DFT results

compound & space group & method & mean atomic volume [Å^3/atom] & measured \\
\hline
orthorhombic MnBi$_{4}$ & Cmmm & r²SCAN & 31 & - \\
CsMgSb & P63/mmc & r²SCAN & 41 & - \\
NaCl-type ErP & - & r²SCAN & 22 & - \\
FeVOF6 & Cmc21 & r2SCAN+rVV10 & 14 & - \\
orthorhombic Fe$_{2}$B & Fddd & GGA-PBE & 9 & Fe2B (I4/mcm): volume 9.24 Å³/atom (diffraction) \\
orthorhombic Li$_{2}$CoO$_{3}$ & Fddd & r2SCAN+U & 8 & - \\
monoclinic TlPbCr$_{3}$Se$_{6}$ & C2 & r²SCAN & 24 & - \\
orthorhombic SrTa$_{2}$O$_{6}$ & Aea2 & GGA-PBE & 14 & SrTa2O6 (Pnma): volume 13.12 Å³/atom (diffraction) \\
cubic Li$_{2}$ThHg & Fm-3m & r²SCAN & 20 & - \\
tetragonal PbGd$_{2}$O$_{2}$ & I4/mmm & r²SCAN & 21 & - \\
CsTlAl2O4 & R3 & r²SCAN & 16 & - \\
Sr2CaIrO6 & P21/c & r²SCAN & 14 & - \\